Formula & Space group & Case & Theory & Remark & Result & experiment \\
\hline
Ir2CdGa & P4/mmm & - & MACE-MPA-0 (machine-learned potential) & doubtful: it relaxed to a cell whose proportions differ from the given one's by over 8% & bulk modulus 167 GPa & - \\
PtAg5 & P-62m & - & EAM (force field) & - & volume 16.3 Å³ per atom & - \\
CsAgTe & P63/mmc & - & DFT-PBEsol & - & lowest optical phonon at the zone centre (negative if imaginary) 34.59 cm⁻¹ & - \\
CaAl4As4Se & R3m & - & r²SCAN+D3(BJ) & - & hole mass (harmonic mean over directions) 0.380 m_e & - \\
B2 PdIn & - & uniaxial strain ε = +0.8% along [110] & DFT (LDA) & - & density of states within about 0.2 eV of the Fermi level 0.346 states/eV per atom; mean Fermi velocity 10.04 10⁵ m/s; energy relative to the unstrained cell 0.201 meV/atom; uniaxial stress, positive in tension 0.711 GPa & - \\
BaTe3 & C2/m & - & DFT-r2SCAN & - & volume 37.9 Å³ per atom & - \\
ScLa2Ga3 & P4/mmm & - & AM05 & without LO-TO splitting & top optical phonon 193 cm⁻¹ & - \\
In2Al2PSb3 & R3m & biaxial ε∥ = -2%, (0001) plane & AM05 & - & density of states within about 0.2 eV of the Fermi level 0.050 states/eV per atom; energy relative to the unstrained cell 7.761 meV/atom; mean in-plane stress, positive in tension -2.211 GPa & - \\
Cu3Au-type MnZn3 & - & - & DFT (LDA) & not the ground state & density of states within about 0.2 eV of the Fermi level 0.494 states/eV per atom; mean Fermi velocity 3.902 10⁵ m/s; spin polarisation near the Fermi level 14.44 %; largest spin moment on one atom 1.892 μB & MnZn3 (α): ordered moment 2.5 μB (for Mn, neutron diffraction) \\
Cd2HgZnS4 & R3m & - & DFT-r2SCAN & without LO-TO splitting & top optical phonon 323 cm⁻¹ & - \\
Zr3S2Se4 & R3 & 0.5 GPa & r²SCAN+D3(BJ) & - & volume 24.2 Å³ per atom & - \\
Rb4RuO4 & C2/m & [100]–[010] shear strain: +2.25% & DFT-r2SCAN & - & lowest optical phonon at the zone centre (negative if imaginary) 73.92 cm⁻¹ & - \\
ZrInAl2 & P4/mmm & - & LAK & doubtful & mean Fermi velocity 6.616 10⁵ m/s & - \\
FrBrCl & C2/m & - & DFT-r2SCAN & - & volume 44.0 Å³ per atom & - \\
TiAuAl & F-43m & - & DFT-r2SCAN & - & energy of formation -0.53 eV per atom & - \\
ZrTi2O & Cmmm & - & MACE-MPA-0 (machine-learned potential) & - & volume 14.9 Å³ per atom & - \\
Na5H4Cl & Immm & - & r²SCAN+D4 & doubtful & hole mass (harmonic mean over directions) 1.984 m_e & - \\
body-centered cubic molybdenum & - & - & DFT-r2SCAN & - & volume 15.6 Å³ per atom & volume 15.57 Å³/atom (diffraction) \\
Ge4C & R3m & - & DFT-PBEsol & - & energy of formation 0.49 eV per atom & - \\
LaYPtCu & Amm2 & - & HSEsol & - & theoretical band gap 0.00 eV & - \\
Cs2AgIrCl6 & P-3m1 & - & DFT-PBEsol & - & theoretical smallest direct gap 1.866 eV & - \\
Ag2TiSeTe2 & Cmc21 & - & DFT-HSE06 & - & theoretical smallest direct gap 0.959 eV; hole mass (harmonic mean over directions) 0.521 m_e & - \\
LaPtN & P42/mmc & - & rSCAN & - & theoretical band gap 0.00 eV & - \\
Sc3AgGa2 & P4/mmm & - & HSEsol & - & volume 18.7 Å³ per atom & - \\
ScHf4Ti & Amm2 & biaxial ε∥ = +2.4%, (100) plane & PET-OMat-S (machine-learned potential) & without LO-TO splitting & top optical phonon 197 cm⁻¹ & - \\
Ta3W2Ni & P4/mmm & - & DFT-PBEsol & - & volume 15.8 Å³ per atom & - \\
Ga3BP4 & R3m & - & PET-MAD-S 1.6 (machine-learned potential) & - & shear modulus (Hill average) 62.17 GPa; Young's modulus (Hill average) 152.9 GPa; elastic constant C11 177.4 GPa; elastic constant C12 54.43 GPa; elastic constant C13 41.61 GPa; elastic constant C33 218.9 GPa & - \\
Mg2BeCdS4 & R3m & - & DFT-r2SCAN & - & theoretical band gap 2.69 eV & - \\
TaCr2 & Fd-3m & - & DFT-PBEsol & - & bulk modulus 263 GPa & - \\
HfVSe2Te2 & P-6m2 & - & DFT-HSE06 & - & theoretical band gap 0.00 eV & - \\
YAu4CuGa2 & P4/mmm & - & r²SCAN+SOC & - & theoretical band gap 0.00 eV & - \\
BaSr2Pb3S6 & C2/m & - & DFT-HSE06 & - & energy of formation -1.43 eV per atom & - \\